According to GGA-PBEsol, Ca2TeSO8 in P-4m2 (remark: doubtful) has a hole mass (harmonic mean over directions) of 8.109 m_e.
At the MEAM (force field) level, Cu4Pd in P4_2/m (+2.4% biaxial strain in the (001) plane) shows a volume of 12.1 Å³/atom. In the lab, unstrained Cu4Pd (P42/m) shows a volume of 12.44 Å³/atom (diffraction).
According to r2SCAN meta-GGA, Ag3AsSe3 in R3c (on the lattice of Ag3AsS3) has a calculated smallest direct gap of 0.799 eV.
At the optB88-vdW level, AgCu4Pt3 in Pmm2 (-1% uniaxial strain along [010]) shows a density of states within about 0.2 eV of the Fermi level of 0.471 states/eV per atom.
At the r2SCAN+D3(BJ) level, C2H6Cd in P2_1/c (+2.25% shear strain between [010] and [100]) shows a mean electron effective mass of 0.95 m_e.
At the r2SCAN meta-GGA level, Cl8KLi2Pb2 in P-1 shows a density of 3.270 g/cm³, a mean distance to the nearest neighbour of 2.553 Å, a lattice constant a of 7.474 Å, a lattice constant b of 7.527 Å, a lattice constant c of 7.921 Å and a mean distance from the Li site to its 6 nearest neighbours of 2.943 Å.
At the r2SCAN meta-GGA level, Mo3Pt5 in Pmm2 (+3.6% uniaxial strain along [100]) shows a volume of 15.5 Å³/atom.
According to SevenNet-l3i5 (machine-learned potential), Co5Ga6V in Immm (+1% biaxial strain in the (010) plane) has a volume of 12.4 Å³/atom.
At the DFT-LDA level, hexagonal MnNiSi shows a density of states within about 0.2 eV of the Fermi level of 0.818 states/eV per atom, a spin polarisation near the Fermi level of -27.00 %, a largest spin moment on one atom of 1.808 μB, a magnetocrystalline anisotropy (positive for an easy axis) of 0.026 meV/atom, a magnetocrystalline anisotropy per volume (positive for an easy axis) of 0.398 MJ/m³ and an orbital moment of the most magnetic element of 0.023 μB.
According to HSE06 hybrid DFT, In6Pd in P4/mmm has a density of states within about 0.2 eV of the Fermi level of 0.400 states/eV per atom.
According to PBEsol+SOC, Ga3Mn2Ni in P4/mmm has a density of states within about 0.2 eV of the Fermi level of 0.475 states/eV per atom, a largest spin moment on one atom of 2.320 μB and a largest orbital moment on one atom, in size of 0.021 μB.
At the r2SCAN meta-GGA level, Zn2SnSe4 in I-4 shows a mean electron effective mass of 0.15 m_e.
At the r2SCAN meta-GGA level, ScAgSe2 in P-3m1 (+2.25% biaxial strain in the (10-10) plane, other dimensions held) shows a hole mass (harmonic mean over directions) of 0.321 m_e, an energy relative to the unstrained cell of 9.802 meV/atom and a mean in-plane stress, positive in tension of 3.132 GPa.
At the r2SCAN-L level, W3Pt in Pm-3n (on the lattice of Nb3Pt) shows a density of states within about 0.2 eV of the Fermi level of 1.048 states/eV per atom.
According to r2SCAN meta-GGA, cupric molybdate in Cmcm (+1.6% uniaxial strain along [100]) has a volume of 12.8 Å³/atom. When unstrained CuMoO4 (P-1) is measured, the volume is 11.13 Å³/atom (diffraction).
At the SevenNet-0 (machine-learned potential) level, ordered SnS0.5Se0.5 in P-4m2 (remark: doubtful: it relaxed to a cell whose proportions differ from the given one's by over 8%) shows a volume of 32.7 Å³/atom.
According to r2SCAN meta-GGA, HfK2O6Po in Fm-3m (remark: doubtful) has a hole mass (harmonic mean over directions) of 1.428 m_e.
According to r2SCAN+rVV10, Se8Sn2TaV in P-1 has a formation energy of -0.63 eV/atom.
At the HSE06+D3 level, Ga2In4SSe5 in P3m1 (at 8 GPa) shows a change in volume of -16.53 %.
At the GGA-PBEsol level, AgCaScTe3 in Cmcm shows a density of 6.009 g/cm³, a mean distance to the nearest neighbour of 2.836 Å, a lattice constant a of 4.173 Å, a lattice constant b of 14.01 Å, a lattice constant c of 10.88 Å and a mean distance from the Ca site to its 10 nearest neighbours of 3.385 Å.
At the PBEsol+SOC level, Ga3Mn2 in P-3m1 shows a net magnetic moment of 0.65 μB/atom.
At the HSE06 hybrid DFT level, delafossite PdCoO2 in R-3m shows a density of states within about 0.2 eV of the Fermi level of 0.075 states/eV per atom.
At the r2SCAN meta-GGA level, cobalt monoselenide in I4/m shows a density of 7.202 g/cm³, a mean distance to the nearest neighbour of 2.324 Å, a lattice constant a of 8.653 Å, a lattice constant c of 3.397 Å and a mean distance from the Se site to its 5 nearest neighbours of 2.375 Å. In the lab, CoSe (hexagonal, P63/mmc) shows a density of 7.65 g/cm³ (298 K).
According to PET-OMat-S (machine-learned potential), AgInMg2Sc4 in R-3m has a bulk modulus of 59 GPa.